ordered Zr$_{0.5}$Ti$_{0.5}$O$_{2}$ [I4$_{1}$md, tetragonal]; PBEsol; average high-frequency dielectric constant 6.364; directionally averaged long-wavelength refractive index 2.523; optical birefringence (extraordinary minus ordinary) 0.176 [expt.: Zr0.5Ti0.5O2 (Pbcn): refractive index = 2.2 (film, at 500 nm)]
H [Pa$\bar{3}$, cubic], at 2 GPa; G0W0+BSE; binding energy of the lowest zero-momentum exciton 2.554 eV; lowest dipole-allowed exciton energy 12.48 eV; refractive index at 589 nm including excitonic effects 1.383 [expt.: H2 (P63/mmc) at ambient pressure: refractive index = 1.13 (at 514 nm, 4.4 K)]
MoN [P6$_{3}$/mmc, hexagonal], at 1.5 GPa; r²SCAN; mean atomic volume 9.9 Å^3/atom [expt.: MoN (P63mc) at ambient pressure: volume = 10.01 Å³/atom (diffraction)]
WSi$_{5}$C$_{6}$ [P3m1, trigonal]; rSCAN (remark: doubtful: it includes the strain energy of another functional's geometry); formation enthalpy -0.12 eV per atom
PdSbAs [Pmn21], -0.8% biaxial strain in the (001) plane; r2SCAN-L; mean density of states in a window of roughly ±0.2 eV centred on E$_{F}$ 0.411 states/eV per atom; total energy per atom referenced to zero strain 1.633 meV per atom; mean biaxial stress (tension positive) -1.473 GPa
delafossite CuAlO2 [R-3m], +2% uniaxial strain along [0001]; PBEsol; mean atomic volume 10.0 Å^3/atom [expt.: unstrained CuAlO2 (R-3m): volume = 10.04 Å³/atom (diffraction)]
Ti3HfC3N [Amm2], on the lattice of Ti3NbC3N; WC; mean density of states in a window of roughly ±0.2 eV centred on E$_{F}$ 0.228 states/eV per atom
K$_{3}$SbSe$_{3}$ [R3m, rhombohedral]; PBEsol; frequency of the lowest Γ-point optical mode (negative values denote imaginary frequencies) 63.59 cm^-1; average high-frequency dielectric constant 4.847; directionally averaged long-wavelength refractive index 2.202; optical birefringence (extraordinary minus ordinary) -0.300
PbB$_{2}$Se$_{4}$ [I422, tetragonal]; r²SCAN; formation enthalpy -0.31 eV per atom
NiCu$_{4}$ [I4/m, tetragonal]; HSE03; calculated E$_{gap}$ 0.00 eV [expt.: Cu0.8Ni0.2 (alloy): band gap = 0 eV (metallic, no gap)]
NaBiHf$_{2}$O$_{6}$ [Imm2, orthorhombic], +1% uniaxial strain along [001]; vdW-DF3-opt1; mean atomic volume 13.2 Å^3/atom
ordered In$_{0.25}$Ga$_{0.75}$As$_{0.5}$Sb$_{0.5}$ [R3m, rhombohedral], -1.5% biaxial strain in the (11-20) plane; PBEsol; frequency of the lowest Γ-point optical mode (negative values denote imaginary frequencies) 26.97 cm^-1
ordered MgS$_{0.5}$Se$_{0.25}$Te$_{0.25}$ [I$\bar{4}$2m, tetragonal]; SevenNet-l3i5 (machine-learned potential); Voigt–Reuss–Hill shear modulus 17.37 GPa; polycrystalline Young's modulus (Hill) 46.07 GPa; c$_{11}$ 61.17 GPa; c$_{12}$ 37.05 GPa; c$_{13}$ 37.18 GPa; c$_{33}$ 54.30 GPa
LuNi$_{4}$Sn [Cmmm, orthorhombic]; r²SCAN; formation enthalpy -0.35 eV per atom
MnIr$_{2}$ [Cmmm, orthorhombic]; LDA; mean density of states in a window of roughly ±0.2 eV centred on E$_{F}$ 1.126 states/eV per atom; spin polarization near the Fermi level -5.14 %; maximum spin magnetic moment on a single atom 0.537 Bohr magnetons
MgZn$_{2}$Ge$_{3}$ [Cmmm, orthorhombic]; HSE06; formation enthalpy 0.16 eV per atom
CaSn$_{2}$S$_{3}$ [P$\bar{3}$m1, trigonal]; HSE06; frequency of the lowest Γ-point optical mode (negative values denote imaginary frequencies) 14.25 cm^-1
ordered K$_{0.5}$Rb$_{0.5}$HF$_{2}$ [I422, tetragonal]; r²SCAN (remark: doubtful); harmonic mean of the directional hole effective masses 5.218 m_0
antiperovskite Li$_{3}$OI; PBEsol; mean atomic volume 13.8 Å^3/atom
HfPd$_{5}$ [Cmmm, orthorhombic]; HSE06; mean density of states in a window of roughly ±0.2 eV centred on E$_{F}$ 0.237 states/eV per atom
SrCu$_{2}$Se$_{2}$ [P$\bar{3}$m1, trigonal]; PBEsol; harmonic mean of the directional hole effective masses 0.183 m_0
ordered Ga$_{0.75}$Al$_{0.25}$As$_{0.25}$Sb$_{0.5}$P$_{0.25}$ [Pm, monoclinic]; HSE06; mean atomic volume 25.1 Å^3/atom
Mn$_{6}$Zn$_{2}$CN [Fm$\bar{3}$m, cubic]; r²SCAN; formation enthalpy -0.27 eV per atom
chalcopyrite ZnSnN$_{2}$, at 7.5 GPa; BLYP+U; mean atomic volume 13.5 Å^3/atom
HfNb2Mo [Immm]; PBEsol+DMFT; largest long-lived d-shell local moment in the paramagnetic state 0.127 Bohr magnetons; maximum instantaneous local moment of a d shell 1.742 Bohr magnetons; mass enhancement factor 1.095
Pd$_{3}$Cu$_{2}$Ge [Cmmm, orthorhombic], -1% uniaxial strain along [010]; SOGGA; mean atomic volume 13.3 Å^3/atom
Sc$_{2}$B$_{2}$AlN$_{5}$ [R3m, rhombohedral]; r²SCAN; density 4.148 g/cm3; mean nearest-neighbor separation 1.981 angstrom; length of lattice vector a 2.887 angstrom; c lattice constant 34.70 angstrom; mean distance between the boron site and the 6 closest atoms 1.926 angstrom
ordered ZrSi$_{0.5}$Ge$_{0.5}$ [Pmn2$_{1}$, orthorhombic]; PET-MAD-S 1.6 (machine-learned potential); formation enthalpy -0.93 eV per atom
In$_{2}$Te [C2/m, monoclinic], -3% biaxial strain in the (001) plane; SOGGA; mean atomic volume 27.7 Å^3/atom
In3AlP3Sb [Cm]; PBEsol; formation enthalpy -0.20 eV per atom
ordered AuAlSe$_{0.5}$S$_{1.5}$ [P1, triclinic]; HSE06; mean atomic volume 19.6 Å^3/atom
FeCuS [P4/nmm, tetragonal]; r²SCAN; mean atomic volume 13.0 Å^3/atom